Calculated properties

Crystal & Space group & System & lab value & Theory & Remark & Result \\
\hline
La2Pt3Pd3 & P-4m2 & - & - & DFT (LDA) & doubtful & electronic density of states near the Fermi level (within about 0.2 eV) 0.481 states/eV per atom \\
Ag3CuNi2Sn2 & Pm & - & - & PET-OMat-S (machine-learned potential) & - & incompressibility 101 GPa \\
Pd$_3$Pt$_3$Si$_2$ & Pmmm, orthorhombic & - & - & DFT (LDA) & - & average volume per atom 13.9 Å³/atom \\
Na$_2$In$_2$GeS$_6$ & Cc, monoclinic & - & - & DFT (PBEsol) & - & smallest first-neighbour distance of germanium 2.215 angstrom; distance from germanium to the furthest atom in its first coordination sphere 2.242 angstrom \\
ordered W$_{0.75}$Mo$_{0.25}$S$_2$ & P$\bar{6}$m2, hexagonal & - & - & rVV10 & - & average volume per atom 18.6 Å³/atom \\
ordered CoGe$_{0.125}$Si$_{0.875}$ & R3, rhombohedral & +3.6% shear strain between [0001] and [1-100] & - & DFT (PBEsol) & - & mean distance to the closest neighbouring atom 2.292 angstrom; smallest first-neighbour distance of germanium 2.328 angstrom; distance from germanium to the furthest atom in its first coordination sphere 2.771 angstrom \\
TiTaWN$_3$ & Pm, monoclinic & - & - & MACE-MPA-0 (machine-learned potential) & - & formation enthalpy -0.97 eV per atom \\
Al2PAs & R3m & - & - & B3LYP+D3(BJ)-ATM & - & computed band gap E$_g$ 2.62 eV \\
Co$_4$MnSbO$_8$ & C2/m, monoclinic & - & - & PBE+U & - & average volume per atom 11.5 Å³/atom \\
HfRuCoNi & F-43m & - & - & PET-OMat-S (machine-learned potential) & - & formation enthalpy -0.13 eV per atom \\
Al$_7$P$_3$Sb$_4$ & R3m, rhombohedral & - & - & PET-MAD-S 1.6+D3(BJ) (machine-learned potential) & - & Hill-averaged shear modulus G$_H$ 33.26 GPa; VRH Young's modulus 84.79 GPa; elastic tensor component C$_{11}$ 109.5 GPa; elastic tensor component C$_{12}$ 39.70 GPa; elastic tensor component C$_{13}$ 34.61 GPa; elastic tensor component C$_{33}$ 128.6 GPa \\
Rb$_2$FBr & P4/mbm, tetragonal & at 4 GPa & - & DFT (PBE) & - & lattice constant a 7.528 angstrom; c-axis length 3.763 angstrom; theoretical density 4.202 g/cm³; mean distance to the closest neighbouring atom 2.852 angstrom; smallest first-neighbour distance of fluorine 2.689 angstrom; distance from fluorine to the furthest atom in its first coordination sphere 2.689 angstrom \\
monoclinic Cs$_2$F$_4$I$_2$Pd & #12 & uniaxial [010] strain of +0.5% & - & DFT (PBE) & doubtful: the cell may not be fully relaxed & average volume per atom 32.1 Å³/atom \\
PbHfO$_3$ & P4mm, tetragonal & at 4 GPa & PbHfO3 (perovskite, Pbam) at ambient pressure: band gap = 3.4 eV (optical measurement) & DFT (PBEsol) & - & computed smallest valence-to-conduction band gap at the same k-point 2.560 eV \\
sulvanite-type Cu$_3$VTe$_4$ & - & - & - & PBEsol+U & without LO-TO splitting & highest phonon wavenumber at q = 0 (without LO–TO splitting) 295 cm-1 \\
NaSb$_3$O$_9$ & P6/mmm, hexagonal & +1% biaxial strain in the (0001) plane & - & DFT (LDA) & doubtful & electronic density of states near the Fermi level (within about 0.4 eV) 0.519 states/eV per atom \\